Calculated properties

1. orthorhombic NiPdPtFe9 (Amm2, orthorhombic): DFT (PBEsol) magnetic moment 2.0 Bohr magnetons per atom
2. rhombohedral BiVLi2O6 (R3, rhombohedral), on the lattice of Li2NbBiO6: DFT (PBEsol) (remark: doubtful) me* 0.69 m_0
3. HgZn3S4 (P-4m2), +2.4% biaxial strain in the (001) plane, other dimensions held: DFT (PBEsol) (remark: without LO-TO splitting) top zone-centre optical mode 299 cm-1
4. CdCr2O5 (Cmcm): DFT (r2SCAN) magnetic moment 0.5 Bohr magnetons per atom
5. rhombohedral TaSiC2 (R3m, rhombohedral): DFT (PBE) density of states N(E) averaged over approximately EF ± 0.2 eV 0.380 states/eV per atom, average vF 3.755 10⁵ m/s
6. mullite-type Al4Bi2O9, -1% biaxial strain in the (001) plane: DFT (PBEsol) a-axis lattice constant 7.615 Å, unit-cell parameter b 8.070 Å, c lattice constant 5.740 Å, crystal density 6.307 g/cm^3, average distance from each atom to its closest neighbor 1.856 Å, min. Al–1NN distance 1.742 Å; vs measured: Al4Bi2O9 (Pbam): a = 7.722, b = 8.112, c = 5.703 Å (diffraction, on the paper's own axes); unstrained Al4Bi2O9 (Pbam): density 6220 kg/m³
7. cubic Cu2Na (Fd-3m, cubic): MACE-MPA-0 (machine-learned potential) (remark: without LO-TO splitting) top zone-centre optical mode 222 cm-1
8. Si5C3Ge2 (P3m1): WC cell volume per atom 14 Å³ per atom
9. hexagonal SiSn (P63mc, hexagonal): DFT (LDA) calculated band-gap energy 0.3 eV
10. rock-salt lanthanum nitride (Fm-3m, cubic): DFT (PBE) Voigt–Reuss–Hill shear modulus 67.39 GPa, E_Hill 170.9 GPa, elastic stiffness c11 205.0 GPa, elastic stiffness c12 81.69 GPa, elastic stiffness c44 71.52 GPa, isotropic Poisson ratio (VRH) 0.268
11. trigonal ZnCdO2 (P3m1, trigonal), on the lattice of MgZnO2: DFT (r2SCAN) calculated minimum direct band gap 0.402 eV
12. cubic ReScCaSrO6 (F-43m, cubic): DFT (PBEsol) cell volume per atom 12 Å³ per atom